Calculated properties

According to DFT (PBEsol), tetragonal MgRu₂Al₃ intermetallic (P4/mmm) (remark: without LO-TO splitting) has a highest optical phonon frequency at Γ of 419 cm^-1.
According to r2SCAN meta-GGA, BaIn2O4 (Fd-3m) (at 4.5 GPa) has an ε(0) of 10.0.
According to HSE06 hybrid DFT, NaLiIn2Te4 (I-4) has a theoretical Eg (direct) of 2.190 eV.
According to HSE06 hybrid DFT, titanite-type CaGe2O5 (C2/c) (-3% uniaxial strain along [010]) has a theoretical Eg (direct) of 4.809 eV.
According to LC-ωPBE, CsRbHCl (R3m) (+0.8% biaxial strain in the (0001) plane) has a theoretical electronic band gap of 9.39 eV.
At the mBEEF level, hexagonal Mo₃Rh₂Co intermetallic (P-6m2) (pressure: 2 GPa) shows a volume per atom of 13.7 Å3/atom.
At the PET-OMAD-S (machine-learned potential) level, tetragonal TaRh₂Al intermetallic (P4/mmm) (remark: without LO-TO splitting) shows a highest optical phonon frequency at Γ of 330 cm^-1.
According to r2SCAN meta-GGA, HfW2TiO8 (Cmmm) has a volume per atom of 11.4 Å3/atom.
At the r2SCAN meta-GGA level, trigonal RbMgInCl₆ (rubidium magnesium indium chloride) (P312) shows a lowest zone-center optical phonon frequency (negative if imaginary) of 60.74 cm^-1, a ⟨ε∞⟩ of 2.533, a polarization-averaged long-wavelength refractive index of 1.591 and a Δn (ne − no) of -0.086.
At the DFT-LDA level, tetragonal Ba₄SSe₃ (P4/mmm) shows a theoretical electronic band gap of 1.65 eV.
According to PET-OMat-S (machine-learned potential), orthorhombic Cd₃ZnSe₄ (cadmium zinc selenide) (Amm2) (sheared by +2.4% between the [010] and [100] axes) (remark: without LO-TO splitting) has a highest optical phonon frequency at Γ of 183 cm^-1.
According to HSEsol+SOC, La3In2 (Immm) (-3.6% biaxial strain in the (010) plane, other dimensions held) has an average DOS within approximately ±0.2 eV of the Fermi level of 0.549 states/eV per atom, an energy relative to the unstrained structure of 28.65 meV atom⁻¹ and an average in-plane normal stress (+ tensile, − compressive) of -4.437 GPa.
At the revTPSS level, cubic Co₂GaGe (cobalt gallium germanide) (Fm-3m) shows a volume per atom of 11.6 Å3/atom.
At the r2SCAN meta-GGA level, orthorhombic Mn₄Zn₃GaGe₄ (manganese zinc gallium germanide) (Amm2) shows a lowest zone-center optical phonon frequency (negative if imaginary) of 93.75 cm^-1.
According to r2SCAN meta-GGA, PbSi2CGe2 (P3m1) has a ΔHf of 0.37 eV per atom.
At the DFT (PBEsol) level, YZn2GaAl (Imm2) shows a volume per atom of 17.6 Å3/atom.
At the DFT (PBEsol) level, rhombohedral Cd₅PbSSe₅ (R3) shows a directionally averaged hole effective mass (harmonic mean) of 0.855 mₑ, a shear modulus (VRH average) of 9.31 GPa, an E_VRH of 26.23 GPa, an elastic modulus C11 of 60.44 GPa and an elastic modulus C12 of 40.82 GPa.
According to rVV10, VF4 (P21/c) has a volume per atom of 12.6 Å3/atom. In the lab, it shows a volume of 12.83 Å³/atom (diffraction).
At the AM05 level, cubic HfPdGe (hafnium palladium germanide) (F-43m) shows an ε(0) of 21.8.
According to DFT (PBEsol), TaNi6Zn (P-6m2) has a K0 of 222 GPa.
According to DFT (PBEsol), Cu2Ga3 (P-3m1) (+1.5% uniaxial strain along [0001]) has a volume per atom of 14.9 Å3/atom.
At the HSE06 hybrid DFT level, rhombohedral KIrS₂ (potassium iridium sulfide) (R3m) (+1.5% [0001] uniaxial strain) shows a length of lattice vector a of 3.670 Å, a unit cell dimension c of 20.86 Å, a calculated density of 6.047 g/cm^3, a ⟨dNN⟩ of 2.583 Å, a smallest first-neighbour distance of potassium of 3.127 Å and a d_max from K to its first coordination shell of 4.027 Å.
According to optB86b-vdW, monoclinic VSnPtSe₆ (vanadium tin platinum selenide) (Cm) has a magnetization M of 0.14 μB/atom.
At the r²SCAN+SOC level, orthorhombic TiTa₂Mo₃ intermetallic (Cmm2) shows a volume per atom of 16.5 Å3/atom.